## RhAlMo$_{2}$ (No. 65)
DFT (r2SCAN) results
D$_{calc}$: 9.050 g/cm³
average distance from each atom to its closest neighbor: 2.541 Å
lattice parameter a: 5.081 Å
b-axis lattice constant: 8.558 Å
c lattice constant: 2.716 Å
mean distance between the aluminum site and the 12 closest atoms: 2.766 Å

## MgEu$_{4}$Se$_{2}$Te$_{3}$ (No. 160)
DFT (r2SCAN) results
volume: 30.8 Å³/atom

## PdTa (No. 123)
DFT (PBEsol) results
formation enthalpy: -0.32 eV per atom

## Mn2RuC6N6 (P-31m)
LAK results
remark: not the ground state
maximum local spin moment: 4.510 μB

## LuInGa2N4 (P3m1), on the lattice of ScInGa2N4
r2SCAN+SOC results
computed lowest direct bandgap: 1.409 eV

## Sn$_{3}$In$_{5}$Au$_{2}$ (No. 1)
r2SCAN+SOC results
remark: doubtful: it includes the strain energy of another functional's geometry
energy relative to the composition-weighted average of AuSn$_{4}$ and AuIn$_{4}$ in their Ccce forms: -13.69 meV atom⁻¹

## Ga$_{5}$P$_{4}$Sb (No. 44)
GFN1-xTB (tight binding) results
wavenumber of the lowest-lying optical phonon at the Brillouin zone centre (negative if imaginary): 41.51 cm^-1

## MgAg2SiTe4 (I-42m)
DFT (r2SCAN) results
computed band-gap energy: 0.98 eV

## MoTi$_{3}$Ge$_{2}$ (No. 164)
HISS results
near-Fermi-level density of states (DOS, window half-width ≈ 0.2 eV): 0.497 states/eV per atom

## Cd$_{2}$MgBeTe$_{4}$ (No. 111)
DFT (r2SCAN) results
formation enthalpy: -0.63 eV per atom

## IrV$_{5}$ (No. 65)
WC results
computed band-gap energy: 0.00 eV

## Ti2Zn (P-62m)
PET-OMat-S (machine-learned potential) results
formation enthalpy: -0.03 eV per atom

## NiCo$_{4}$ (No. 71), under biaxial strain of +1.2% in the (100) plane
PET-OMat-S (machine-learned potential) results
wavenumber of the lowest-lying optical phonon at the Brillouin zone centre (negative if imaginary): 111.0 cm^-1

## rutile (titanium(IV) oxide), +5.4% shear deformation between [110] and [001]
SCAN+rVV10 results
computed lowest direct bandgap: 2.180 eV
observed: unstrained TiO2 (rutile, P42/mnm): smallest direct gap = 3.2 eV

## alpha-quartz silicon(IV) oxide
BKS (force field) results
volume: 12.7 Å³/atom
observed: volume = 12.58 Å³/atom (298 K, diffraction)

## TiRuAl2 (P-6m2)
PET-OMAD-S (machine-learned potential) results
remark: without LO-TO splitting
highest phonon wavenumber at q = 0 (without LO–TO splitting): 372 cm^-1

## ScPS$_{2}$Se$_{2}$ (No. 5)
DFT (r2SCAN) results
m$_{h}$* (harmonic average over directions): 1.216 m0

## PtIrGe (No. 216)
PET-OMat-S (machine-learned potential) results
formation enthalpy: -0.27 eV per atom

## Zr2PbGeS6Se2 (Cm)
r2SCAN+D3(BJ) results
minimum first-shell distance around Ge: 2.374 Å
maximum first-shell bond length around germanium: 2.485 Å

## Sn$_{2}$PtCdO$_{6}$ (No. 65), uniaxially strained by +1.5% along [001], zero transverse strain
DFT (PBEsol) results
near-Fermi-level density of states (DOS, window half-width ≈ 0.2 eV): 0.077 states/eV per atom
strain energy: 2.287 meV atom⁻¹
σ$_{uniaxial}$ (tensile > 0): 3.820 GPa

## NiIr (No. 221)
DFT (PBEsol) results
formation enthalpy: 0.15 eV per atom

## Mg$_{2}$CdSe$_{2}$Te (No. 36)
DFT (PBEsol) results
polycrystalline shear wave velocity: 1.784 km s⁻¹
elastic-constant Debye temperature T$_{D}$: 195.1 K

## CdLuAsS (R3m), on the lattice of CdInAsS
sX-LDA results
computed band-gap energy: 1.33 eV

## Os$_{4}$Si$_{3}$Ge (No. 146)
hybrid DFT (HSE06) results
wavenumber of the lowest-lying optical phonon at the Brillouin zone centre (negative if imaginary): 132.8 cm^-1